Task: estimate the DFT-LDA result for an atomically thin sheet of Ga4In2S3Te3.
Answer: calculated largest Eg near the Fermi energy 1.219 eV and calculated HOMO-LUMO gap 1.219 eV

Task: estimate the HSE06 hybrid DFT result for As incorporated on the Se sublattice (As_Se) (site 2 of 3) in GeNa2Se3 (space group P21/c) (1 in 24).
Answer: calculated largest Eg near the Fermi energy 1.309 eV, calculated HOMO-LUMO gap 1.309 eV, M_tot per cell 1 μB and maximum spin magnetic moment on a single atom 0.395 μB
As measured, undoped GeNa2Se3 (P21/c) has a band gap of 2.6 eV (absorption edge in optical transmission).

Q: What does GW (G₀W₀@r²SCAN) give for a neutral O interstitial in Sc3In3Al2N8 (space group P3m1) (32-atom cell)?
A: The calculated largest Eg near the Fermi energy is 2.484 eV and the calculated HOMO-LUMO gap is 2.484 eV.

Task: estimate the HSE06 hybrid DFT result for a neutral Cd vacancy (V_Cd) (site 5 of 6) in Cd3MgS3Te (space group Cm) (32-atom cell).
Answer: calculated largest Eg near the Fermi energy 1.691 eV and calculated HOMO-LUMO gap 0.000 eV

Q: What does vdW-DF3-opt1 give for a neutral Sc-on-In antisite in Sc3InAl2N6 (space group Pmmm) (48-atom cell)?
A: The calculated largest Eg near the Fermi energy is 0.714 eV and the calculated HOMO-LUMO gap is 0.714 eV.

Task: estimate the r²SCAN+SOC result for Cu3VSe2Te2 (space group Cmm2).
Answer: calculated largest Eg near the Fermi energy 0.646 eV and calculated HOMO-LUMO gap 0.646 eV

Q: What does HSE06 hybrid DFT give for CdZn3Se3Te (space group R3m)?
A: The calculated largest Eg near the Fermi energy is 1.794 eV and the calculated HOMO-LUMO gap is 1.794 eV.

Q: What does r2SCAN meta-GGA give for Ge substituting for Al in In2Ga2AlN5 (space group Cm) (14.3% Ge)?
A: The calculated largest Eg near the Fermi energy is 1.062 eV and the calculated HOMO-LUMO gap is 0.000 eV.

Task: estimate the HSE06 hybrid DFT result for P incorporated on the O sublattice (P_O) (site 3 of 3) in HfMgO6Y2 (space group P21/c) (1 in 24).
Answer: calculated largest Eg near the Fermi energy 2.573 eV, calculated HOMO-LUMO gap 1.810 eV, M_tot per cell 1 μB and maximum spin magnetic moment on a single atom 0.471 μB

Q: What does HSE06 hybrid DFT give for As substituting for S (site 2 of 4) in MgZn3S2Se2 (space group P3m1) (1 in 12) (remark: doubtful: the run may have ended in a false, metastable or unconverged electronic or spin state)?
A: The calculated largest Eg near the Fermi energy is 2.306 eV.

Q: What does DD-RSH-CAM give for Be incorporated on the Mg sublattice (Be_Mg) in wurtzite magnesium telluride (space group P63mc) (4.17% Be) (remark: doubtful: differences from other cells or methods may come from unequal k-meshes, smearings or other settings)?
A: The calculated largest Eg near the Fermi energy is 3.684 eV and the calculated HOMO-LUMO gap is 3.684 eV.
As measured, undoped MgTe (β, wurtzite, P63mc) has a band gap of 3.49 eV (direct).

Task: estimate the PBE0 result for cubic pyrochlore calcium pyroniobate.
Answer: calculated largest Eg near the Fermi energy 3.794 eV and calculated HOMO-LUMO gap 3.794 eV
Measurements on Ca2Nb2O7 (phase not stated) find a band gap of 4.3 eV (powder).

Task: estimate the HSE06 hybrid DFT result for Sn incorporated on the Ga sublattice (Sn_Ga) (site 1 of 3) in Al3AsGa3Sb5 (space group Pm) (1 in 6).
Answer: calculated largest Eg near the Fermi energy 0.480 eV and calculated HOMO-LUMO gap 0.000 eV

Task: estimate the HSE06 hybrid DFT result for Ag3KRb2Sb2 (space group R-3m).
Answer: calculated largest Eg near the Fermi energy 1.849 eV and calculated HOMO-LUMO gap 1.849 eV

Task: estimate the DD-PBE0 result for Cu2ZnSiSe4 (space group Pmn21).
Answer: calculated largest Eg near the Fermi energy 1.410 eV and calculated HOMO-LUMO gap 1.410 eV
When it is measured, the band gap is 2.2 eV (wurtz-stannite, indirect, E parallel to c, extrapolated to 0 K).

Task: estimate the TASK result for W incorporated on the In sublattice (W_In) in hexagonal GaInO3 (space group P63/mmc) (1 in 8).
Answer: calculated largest Eg near the Fermi energy 3.161 eV and calculated HOMO-LUMO gap 0.000 eV
When undoped GaInO3 (β-Ga2O3 type, C2/m) is measured, the band gap is 3.3 eV (approximate).

Task: estimate the DFT (PBEsol) result for Hg incorporated on the Al sublattice (Hg_Al) in magnesium aluminium oxide spinel (space group Fd-3m) (1 in 16).
Answer: calculated largest Eg near the Fermi energy 3.199 eV and calculated HOMO-LUMO gap 0.000 eV

Task: estimate the vdW-DF2 result for Li incorporated on the Co sublattice (Li_Co) (site 1 of 2) in Cl2Co3O10Se4 (space group C2/m) (1 in 6) (remark: doubtful: the moment doesn't fit the electron count, so bands are partly filled on this k-mesh).
Answer: calculated largest Eg near the Fermi energy 0.619 eV and calculated HOMO-LUMO gap 0.000 eV

Q: What does GW (G₀W₀@r²SCAN) give for beta-gallium monosulfide (space group P63/mmc)?
A: The calculated largest Eg near the Fermi energy is 2.530 eV and the calculated HOMO-LUMO gap is 2.530 eV.
Measurements on GaS (P63/mmc) find a band gap of 2.5 eV.

Task: estimate the HSE06 hybrid DFT result for Al2BGaP4 (space group P3m1).
Answer: calculated largest Eg near the Fermi energy 1.608 eV and calculated HOMO-LUMO gap 1.608 eV

Task: estimate the r²SCANh result for Sn incorporated on the Si sublattice (Sn_Si) (site 3 of 3) in GeSi (space group Pmma) (1 in 24).
Answer: calculated largest Eg near the Fermi energy 1.011 eV and calculated HOMO-LUMO gap 1.011 eV
As measured, Si0.5Ge0.5 (alloy, amorphous) has an optical gap of 1.45 eV (film, hydrogenated a-Si,Ge:H, about 50 at.% Ge, glow discharge, Tauc plot).

Q: What does MS-B86bl give for S incorporated on the O sublattice (S_O) (site 3 of 3) in double perovskite O6SbSr2Y (1 in 24)?
A: The calculated largest Eg near the Fermi energy is 4.058 eV and the calculated HOMO-LUMO gap is 4.058 eV.

Q: What does HISS give for an atomically thin sheet of tungsten dioxydifluoride (WO2F2) (remark: doubtful)?
A: The calculated largest Eg near the Fermi energy is 2.323 eV.

Task: estimate the mBJ result for a neutral H vacancy (V_H) (site 3 of 5) in F4H5InNO (space group P-1) (24-atom cell) (remark: doubtful).
Answer: calculated largest Eg near the Fermi energy 5.559 eV

Q: What does HLE17 give for Cd incorporated on the Mo sublattice (Cd_Mo) in tetragonal strontium molybdate(VI) (1 in 4) (remark: doubtful)?
A: The calculated largest Eg near the Fermi energy is 2.313 eV.

Q: What does SOGGA give for Ti incorporated on the Bi sublattice (Ti_Bi) (site 1 of 2) in Bi2O7Sr2 (space group Imma) (1 in 8)?
A: The calculated largest Eg near the Fermi energy is 0.305 eV and the calculated HOMO-LUMO gap is 0.305 eV.

Task: estimate the DD-RSH-CAM result for Te incorporated on the Se sublattice (Te_Se) (site 1 of 4) in Pb7S3Se4 (space group Cm) (1 in 12).
Answer: calculated largest Eg near the Fermi energy 0.571 eV and calculated HOMO-LUMO gap 0.571 eV

Task: estimate the HSE06 hybrid DFT result for As incorporated on the P sublattice (As_P) (site 2 of 2) in lithium titanium pyrophosphate (LiTiP2O7) (space group P21) (1 in 8) (remark: doubtful).
Answer: calculated largest Eg near the Fermi energy 2.074 eV

Q: What does DFT (PBEsol) give for a neutral Zn vacancy (V_Zn) in BrPZn2 (space group I-42d) (32-atom cell)?
A: The calculated largest Eg near the Fermi energy is 1.592 eV and the calculated HOMO-LUMO gap is 1.592 eV.

Q: What does r²SCANh give for a neutral Al vacancy (V_Al) in AlIn2N4Sc (space group P3m1) (32-atom cell) (remark: doubtful)?
A: The calculated largest Eg near the Fermi energy is 0.799 eV.

Task: estimate the MS-B86bl result for ZrVO4F (space group C2/m).
Answer: calculated largest Eg near the Fermi energy 2.961 eV and calculated HOMO-LUMO gap 2.961 eV

Q: What does r²SCAN+D3(BJ) give for CdMgSe3Zn (space group P3m1)?
A: The calculated largest Eg near the Fermi energy is 1.632 eV and the calculated HOMO-LUMO gap is 1.632 eV.